| Compound | Symmetry | System | Method | Remark | Vacuum work function [eV] | experiment |
|---|---|---|---|---|---|---|
| Ni<sub>3</sub>Te<sub>2</sub> | P2<sub>1</sub>/m | (010) surface plane, 5.7 Å film | PBE | - | 4.59 | - |
| fluorite-type PtAl<sub>2</sub> | - | (111) surface plane, 13.6 Å film | r2SCAN | - | 4.23 | - |
| CoCuAl<sub>2</sub> | - | (110) film, about 10 Å thick | PBE | - | 4.71 | - |
| TiPdGe | P-62m | (10-10) surface plane, 18.9 Å film | PBEsol | - | 4.43 | - |
| CoWP | Pnma | (010) surface plane, 5.6 Å film | LDA | - | 5.15 | - |
| Hf<sub>3</sub>SnSe<sub>8</sub> | P-3m1 | sheet, 1 layer | LDA | doubtful | 5.86 | - |
| hcp Re | P63/mmc | (11-20) surface, 9.6 Å film | r2SCAN | - | 4.42 | work function = 5.08 eV (single crystal, (11-20) face, clean surface, field emission) |
| Nb2WMo2 | R-3m | (0001) surface, 13.8 Å film | r2SCAN | - | 3.83 | - |
| CoSBr | Pmmn | sheet, 1 layer | vdW-DF-cx | - | 5.76 | - |
| C40 NbSi2 | P6422 | (0001) surface, 11.0 Å film | PBE | - | 4.07 | NbSi2 (P6222): work function = 4.34 eV |
| W<sub>2</sub>Co<sub>2</sub>BP | Pmn2<sub>1</sub> | (010) surface plane, 17.5 Å film | PBEsol | - | 5.04 | - |
| AuPdSn<sub>2</sub> | P-3m1 | (11-20) surface plane, 8.5 Å film | r²SCAN+SOC | - | 4.52 | - |
| Cu | Fm-3m | (110) surface plane, 6.3 Å film | PBEsol | - | 4.47 | work function = 4.7 eV (fcc, (110) face) |
| ScNbN<sub>2</sub>Br<sub>2</sub> | - | substitutional C on the N site (site 2 of 2) in a sheet, 12.5% C | PBE | doubtful | 7.01 | - |
| cubic ZrN | - | (001) surface plane, 6.8 Å film | r²SCAN+rVV10 | - | 2.16 | ZrN (Fm-3m): work function = 3.9 eV |
| Fe | Fm-3m | (001) surface plane, 18.7 Å film | PBE | doubtful | 4.92 | Fe (Im-3m): work function = 4.67 eV ((001) face) |
| RuRh | C2/m | (001) surface, 4.1 Å film | r2SCAN | - | 4.99 | - |
| MoRu3 | P63/mmc | (0001) surface, 10.7 Å film | LDA | - | 5.01 | - |
| hexagonal WSi<sub>2</sub> | - | (0001) surface plane, 11.1 Å film | PBEsol | - | 4.41 | WSi2 (I4/mmm): work function = 4.7 eV (approximate mid-value of reported values) |
| TiCoSi | P-62m | (10-10) surface plane, 15.5 Å film | PBEsol | - | 3.96 | - |
| TiMoC | I-4m2 | (100) surface, 8.5 Å film | PBEsol | - | 4.09 | - |
| SbTaSe<sub>4</sub> | Cm | sheet, 3 layers | PBE+D3(BJ) | - | 5.36 | - |
| TiNbSi<sub>4</sub> | Amm2 | (010) surface plane, 5.3 Å film | PBE | - | 4.64 | - |
| Nb<sub>3</sub>SnSe<sub>6</sub>S<sub>2</sub> | - | sheet | PBEsol | - | 5.16 | - |